{"formula": "BaF₆HgTl₂", "sg": "R3̄", "xc": "DFT (PBEsol)", "average volume per atom [A^3/atom]": 20.5}
{"formula": "AgC₂Cs", "sg": "P4/mmm", "xc": "G0W0@r2SCAN", "lowest direct E_g^QP (G0W0 from r2SCAN) [eV]": 4.43, "energy of the minimum direct gap above E_g in r²SCAN-based G₀W₀ [eV]": 0.00}
{"formula": "As₂Cr₃SbTi₃", "sg": "P6̄2m", "case": "double counting: fixed, kelvin: 600", "xc": "PBEsol+DMFT at 600 K with a fixed double counting, paramagnetic", "calculated paramagnetic-phase band gap from dynamical mean-field theory [eV]": 0.0, "DMFT mass renormalization": 3.6, "Sommerfeld coefficient γ per formula unit from DMFT [mJ/(mol K²)]": 72.9, "long-time local moment from DMFT [μ_B]": 2.0, "instantaneous local moment from dynamical mean-field theory [μ_B]": 2.78}
{"formula": "Ce₃O₁₂Y₄", "sg": "R3", "xc": "DFT (r2SCAN)", "ΔE_f [eV atom⁻¹]": -3.77}
{"formula": "O₂Th", "sg": "P4/nmm", "xc": "hybrid DFT (HSE06)", "calculated direct gap E_g^dir [eV]": 3.69, "D_calc [g cm⁻³]": 10.60, "E_compound − E_competing phases [meV per atom]": 234, "measured": "O2Th (cubic, Fm-3m): density = 10010 kg/m³, or 10.01 g/cm³; O2Th (fluorite (cubic), Fm-3m): band gap = 5.4 eV (single crystal, spectroscopic ellipsometry)"}
{"formula": "CsHg₂I₅", "sg": "R32", "xc": "r2SCAN+rVV10", "average volume per atom [A^3/atom]": 43.5}
{"formula": "Br₆Na₂Pd", "sg": "I4/m", "xc": "r2SCAN+rVV10", "calculated direct gap E_g^dir [eV]": 0.62}
{"formula": "SnO", "sg": "Cmce", "xc": "optB86b-vdW", "D_calc [g cm⁻³]": 6.28, "E_compound − E_competing phases [meV per atom]": 120, "measured": "SnO (tP4, P4/nmm): density = 6.45 g/cm³"}
{"formula": "CsNbCl3", "sg": "P63/mmc", "xc": "DFT (r2SCAN)", "average volume per atom [A^3/atom]": 28.4}
{"formula": "F₂FeO₃Zr", "sg": "C2/c", "xc": "DFT (r2SCAN)", "ΔE_f [eV atom⁻¹]": -2.83}
{"formula": "CoF₆Mo", "sg": "R3̄", "xc": "r2SCAN+U", "remark": "the magnetic order is undecided", "total magnetic moment per atom [Bohr magnetons per atom]": 0.12}
{"formula": "Li₈O₉V₂", "sg": "P1̄", "xc": "DFT (r2SCAN)", "total magnetic moment per atom [Bohr magnetons per atom]": 0.00}
{"formula": "Ag₂F₆Mg", "sg": "P2₁/c", "xc": "DFT (r2SCAN)", "maximum magnetic moment on an individual atom [μ_B]": 0.56, "J_s [T]": 0.00, "energy of the lowest non-ferromagnetic order relative to the ferromagnetic state [meV per magnetic atom]": -18.1}
{"formula": "CoFeF6", "sg": "P2/m", "xc": "r2SCAN linear response", "magnon bandwidth from linear-response theory [meV]": 113, "Curie-Weiss temperature from linear response [K]": -671, "magnon velocity from linear response [km s⁻¹]": 33.2}
{"formula": "CdKSb", "sg": "P4/nmm", "xc": "DFT (r2SCAN)", "average volume per atom [A^3/atom]": 32.2}
{"formula": "AlLa₂NbO₆", "sg": "P1̄", "xc": "DFT (r2SCAN)", "average volume per atom [A^3/atom]": 12.2}
{"formula": "F₆RbSbTl₂", "sg": "P1", "xc": "r2SCAN+rVV10", "D_calc [g cm⁻³]": 6.11, "crystal binding energy relative to isolated atoms [eV atom⁻¹]": 3.75}
{"formula": "CoO₆V₃", "sg": "R3", "xc": "r2SCAN+rVV10", "maximum magnetic moment on an individual atom [μ_B]": 2.44, "J_s [T]": 0.24, "magnitude of the spin polarisation of the Fermi-level density of states [%]": 100, "energy of the lowest non-ferromagnetic order relative to the ferromagnetic state [meV per magnetic atom]": -93.6}
{"formula": "AgO₃Ta", "sg": "R3̄c", "xc": "hybrid DFT (HSE06)", "calculated electronic band gap [eV]": 3.51}
{"formula": "Ag₃BiS₃", "sg": "P1̄", "xc": "hybrid DFT (HSE06)", "calculated direct gap E_g^dir [eV]": 1.94}
{"formula": "struvite-type RbMgPO₄·6H₂O", "xc": "r2SCAN+rVV10", "total magnetic moment per atom [Bohr magnetons per atom]": 0.00}
{"formula": "Bi₂CaCl₂", "sg": "R3̄m", "xc": "r2SCAN+rVV10", "E_compound − E_competing phases [meV per atom]": 76}
{"formula": "Nb₂SiZn", "sg": "I4/mcm", "xc": "DFT (r2SCAN)", "average volume per atom [A^3/atom]": 15.8}
{"formula": "Ca₂InScSe₅", "sg": "P3̄m1", "xc": "DFT (r2SCAN)", "average volume per atom [A^3/atom]": 27.3}